Computed values

Formula & Space group & Theory & Result & expt. \\
\hline
Ti$_6$ZnAl$_3$ & No. 11 & r²SCAN & mean Bader basin volume (Ti) 14.0 Å³; mean Bader basin volume (Zn) 18.9 Å³; mean Bader basin volume (Al) 20.1 Å³ & - \\
Sr$_3$Pt$_7$Ag$_2$ & No. 166 & r²SCAN & states at Fermi level with spin-orbit coupling 0.52 per eV per atom & - \\
Bi$_4$O$_7$ & No. 2 & r2SCAN+SOC & r2SCAN gap with the coupling 1.49 eV & band gap 1.82 eV (powder, UV-vis diffuse reflectance) \\
TaAl & No. 63 & r²SCAN & mean Bader basin volume (Ta) 18.8 Å³; mean Bader basin volume (Al) 14.3 Å³ & - \\
Ag4Au3 & Immm & r²SCAN & wavelength (dip in reflectance) 430 nm; reflectance (dip in reflectance) 35 % & - \\
MnAu$_4$Zn & No. 12 & r²SCAN & mean Bader charge (Mn) 1.05 e; mean Bader charge (Au) -0.43 e; mean Bader charge (Zn) 0.68 e & - \\
Ni$_2$Ge$_3$O$_8$ & No. 12 & r2SCAN+U & elastic constant (C44) 113 GPa; elastic constant (C55) 58.7 GPa; elastic constant (C66) 54.2 GPa; elastic constant (C15) 40.2 GPa; elastic constant (C25) 2.3 GPa; elastic constant (C35) -14.3 GPa & - \\
YbFe$_2$O$_4$ & No. 12 & r2SCAN+U & absorption of a small sphere in water (400 to 700 nm) 4.0 μm²/μm³; absorption of a small sphere in water (700 to 1350 nm) 7.1 μm²/μm³ & - \\
C$_6$H$_{12}$N$_6$O$_8$Pt & No. 14 & r2SCAN+rVV10 & volume 9 Å³ per atom & volume 9.73 Å³/atom (296 K, diffraction) \\
Li$_2$BaGeSe$_2$S$_2$ & No. 5 & r²SCAN & field gradient Vzz (Se) 32.5 ×10²¹ V/m²; field gradient's asymmetry (Se) 0.07; field gradient Vzz (S) 14.2 ×10²¹ V/m²; field gradient's asymmetry (S) 0.04; quadrupole coupling size (S) 23.9 MHz; highest NQR line (S) 11.9 MHz & - \\
Cd$_5$TeS$_4$ & No. 119 & r2SCAN+SOC & valence spin splitting 0.00 meV; valence spin splitting coefficient α 0.06 eV Å; conduction spin splitting 0.00 meV & - \\
TiNbGa & No. 194 & r²SCAN & reflectance (450 nm) 55 %; reflectance (550 nm) 56 %; reflectance (633 nm) 56 %; reflectance (650 nm) 55 % & - \\
Sr$_2$Pd$_4$CuP$_3$ & No. 115 & r²SCAN & states at the Fermi level 0.48 per eV per atom & - \\
BaBiF$_6$ & No. 166 & r²SCAN & electron effective mass 2.00 electron masses & - \\
ZnRuO$_4$ & No. 13 & r2SCAN shifted to the HSE06 gap & computed onset above band gap 0.10 eV; onset of direct absorption at 10 per μm 1.32 eV; direct absorption at 589 nm 37 per μm; efficiency of an ideal solar cell 0.5 μm thick by direct absorption 29.7 % & - \\
BaCuHg$_2$F$_8$ & No. 2 & r²SCAN & hole mass (at 2° from [01−1]) 16 m_e; hole mass (at 4° from the normal to the bc plane) 34 m_e & - \\